| crystal | symmetry | case | observed | theory | result |
|---|---|---|---|---|---|
| monoclinic Hg3SnF6 | C2/m | - | - | r2SCAN meta-GGA | magnetic moment per atom 0.00 μB/atom |
| cubic Li2AgSb | F-43m | - | - | r2SCAN meta-GGA | E_f -0.50 eV atom⁻¹ |
| CaYOs4 | F-43m | - | - | r2SCAN meta-GGA | site magnetic moment (max.) 0.39 Bohr magnetons; magnetisation μ0M 0.17 T; magnitude of the spin polarisation P at the Fermi energy 17 %; magnetic energy difference ΔE = E_other − EFM (lowest-energy other order) 6 meV per magnetic atom |
| trigonal TlGa(SO4)2 | P321 | - | - | HSE06 hybrid DFT | theoretical band gap Eg 6.31 eV |
| tetragonal CaWO4 | - | - | highest zone-centre phonon = 910 cm⁻¹ (spontaneous Raman) | r2SCAN meta-GGA | highest Γ-point phonon frequency without LO–TO splitting 925 cm-1; Raman shift of the strongest line from 700 to 1400 cm⁻¹ 920 cm-1; Raman efficiency of the most intense line between 700 and 1400 cm⁻¹ 341.8 10⁻⁹ per cm and steradian; differential Raman cross-section per unit volume summed over all non-LO lines between 700 and 1400 cm⁻¹ 396.0 10⁻⁹ per cm and steradian; integrated intensity of the strongest Raman peak between 700 and 1400 cm⁻¹ relative to the whole spectrum 38 % |
| orthorhombic BaPdS2 | Cmcm | temperature: 300 | - | Boltzmann equation in PET-MAD (on a structure that the potential relaxed and DFT didn't) | mean free path above which phonons carry half of the heat at 300 K (Boltzmann transport, machine-learned potential) 9.6 nm |
| hexagonal AuZrN2 | P63/mmc | - | - | r2SCAN meta-GGA | E_f -0.56 eV atom⁻¹ |
| KNaTl2Te4 | I422 | - | - | r2SCAN+rVV10 | E_f -0.58 eV atom⁻¹ |
| hexagonal LiCuAl | P-62m | - | - | r2SCAN meta-GGA | atomic volume 13.3 A^3/atom |
| tetragonal ThPt2 | I4/mmm | - | - | phonons alone in PBEsol, at 300 K | electron mean free path λ (300 K) 26.8 nm |
| tetragonal SrHBr | P4/nmm | - | - | r2SCAN+rVV10 | DOS effective mass of electrons mde 0.53 m₀; smallest principal value of the conduction-band effective mass tensor 0.44 m₀; largest principal value of the conduction-band effective mass tensor 0.82 m₀; energy separation to the next conduction band at the CBM 0.78 eV; valence-band DOS effective mass 1.08 m₀; smallest principal effective mass of holes 0.46 m₀ |
| orthorhombic SrPtS | Pnma | - | - | HSE06 hybrid DFT | theoretical smallest direct band-gap energy Eg,dir 1.24 eV |
| orthorhombic Ca3AsN | Pnma | - | - | r2SCAN meta-GGA | average effective mass of the heavier carrier 0.53 m₀ |
| trigonal AcTh2BiSb2 | P-3m1 | wavelength: 633, thickness: 10 | - | r2SCAN meta-GGA | b* (yellowness/blueness) -8; CIE 1976 a,b chroma 8; α_sol (flat surface) 60 %; T_vis (10 nm film) 45 %; width of the energy window where the principal components of Re ε differ in sign 0.00 eV |
| orthorhombic Na2AuBi | Cmcm | - | - | r2SCAN with spin-orbit coupling | r2SCAN+SOC band gap 0.29 eV; topological Eg (r2SCAN) 0.00 eV |
| hexagonal Ba3(BO3)(PO4) | P63mc | - | - | r2SCAN meta-GGA | E_f -3.06 eV atom⁻¹ |
| ZrI2Cl | Cmcm | - | - | r2SCAN+rVV10, for the best-conducting or the mean polarisation | photon energy at which the interband ε2 reaches 1 for the best-conducting or the mean polarization 0.32 eV; lowest plasmon energy ħω_p (highest-conductivity or averaged polarization) 1.77 eV |
| hexagonal LuSi2 | P6/mmm | - | - | r2SCAN+rVV10 | α_sol (flat surface) 30 %; LSPR quality factor −ε′/ε″ (λ = 633 nm) 0.68; optical reflectivity at a wavelength of 633 nm 70 %; visible light transmittance of a film 10 nm thick 17 %; reflectance difference between polarizations at 633 nm 22 points; ratio of the two largest principal plasma energies (smaller/larger) 1 |
| Hg3WF6 | P-31m | - | - | rev-vdW-DF2 | atomic volume 20.8 A^3/atom |
| tetragonal InSn2Br4Cl | I4/mcm | - | - | r2SCAN meta-GGA | magnetic moment per atom 0.00 μB/atom |
| cubic K4ZrSe4 | P-43m | - | - | r2SCAN meta-GGA | magnetic moment per atom 0.00 μB/atom |
| tetragonal ZnSn4O2(BO3)2 | P-4 | - | - | an independent-particle absorption spectrum (r2SCAN, shifted to HSE06's gap) | Δn at 589 nm 0.114; real part of the complex refractive index at 589 nm 2.15; theoretical offset of the absorption edge above Eg 0.35 eV |
| rhombohedral Sr2ScAsO6 | R-3 | - | - | DFT (PBEsol) | high-frequency relative permittivity 4.42; wavenumber of the lowest optical phonon at the Γ point 23 cm-1; maximum phonon frequency ω_max at Γ (with NAC) 791 cm-1; mean infrared-active phonon frequency 189 cm-1 |
| trigonal La2PBr2 | P-3m1 | - | - | optB86b-vdW | magnetic moment per atom 0.00 μB/atom |